First-principles data

formula & symmetry & functional & V/N [A^3/atom] & experimental value \\
\hline
wurtzite InN & P63mc & PET-OMat-S (machine-learned potential) & 16.1 & volume = 15.39 Å³/atom (diffraction) \\